PET-MAD-S 1.6 (machine-learned potential) run on tetragonal HfZrSiGeO₈ in I-4m2, biaxial ε∥ = +1.2%, (001) plane finished: mean atomic volume = 11.5 A^3/atom
rVV10 run on cinnabar (mercury sulfide) in P3₂21 finished: mean atomic volume = 25.1 A^3/atom; vs lab value: volume = 23.55 Å³/atom (diffraction)
r²SCAN run on trigonal Sn₂Ge₃Pb₃ in P3m1 finished: mean atomic volume = 32.8 A^3/atom
r²SCAN run on trigonal LaScAl₂O₆ in P-3m1 finished: mean atomic volume = 11.8 A^3/atom
GGA-PBE run on BaSrTi2O6 in Fm-3m finished: mean atomic volume = 12.7 A^3/atom
GGA-PBEsol run on AuLi2AsTe4 in P-42m, -1.6% biaxial strain in the (110) plane finished: mean atomic volume = 29.3 A^3/atom
GGA-PBE run on ilmenite-type MnNiO3 in R-3, +1.5% uniaxial strain along [1-100] (remark: not the ground state) finished: mean atomic volume = 9.8 A^3/atom
rigid-ion Morse (force field) run on monoclinic MgZnO₂ in C2/m finished: mean atomic volume = 9.3 A^3/atom
MEAM (force field) run on monoclinic PtCu₅ in C2/m, uniaxial [001] strain of +0.5% finished: mean atomic volume = 12.5 A^3/atom
revPBE+D3(BJ) run on 3C-germanium carbide, biaxial ε∥ = -1%, (001) plane finished: mean atomic volume = 11.7 A^3/atom
rev-vdW-DF2 run on hexagonal MgSnSSe in P-6m2, external pressure of 3 GPa finished: mean atomic volume = 27.8 A^3/atom
MACE-MPA-0 (machine-learned potential) run on orthorhombic Ga₂BP₃ in Imm2, biaxial ε∥ = -3%, (001) plane finished: mean atomic volume = 16.9 A^3/atom
GGA-PBE run on double perovskite BYNO, biaxial ε∥ = -0.75%, (001) plane finished: mean atomic volume = 15.2 A^3/atom; vs lab value: unstrained Ba2YNbO6 (Fm-3m): volume = 14.99 Å³/atom (diffraction)
GGA-PBE run on tetragonal PbTiO₂Te in P4/mmm finished: mean atomic volume = 19.0 A^3/atom
PET-MAD-S 1.6 (machine-learned potential) run on rhombohedral Ga₅P₂As₃ in R3m finished: mean atomic volume = 21.7 A^3/atom
GGA-PBEsol run on rhombohedral GeSi₃ in R3m, external pressure of 1 GPa finished: mean atomic volume = 20.5 A^3/atom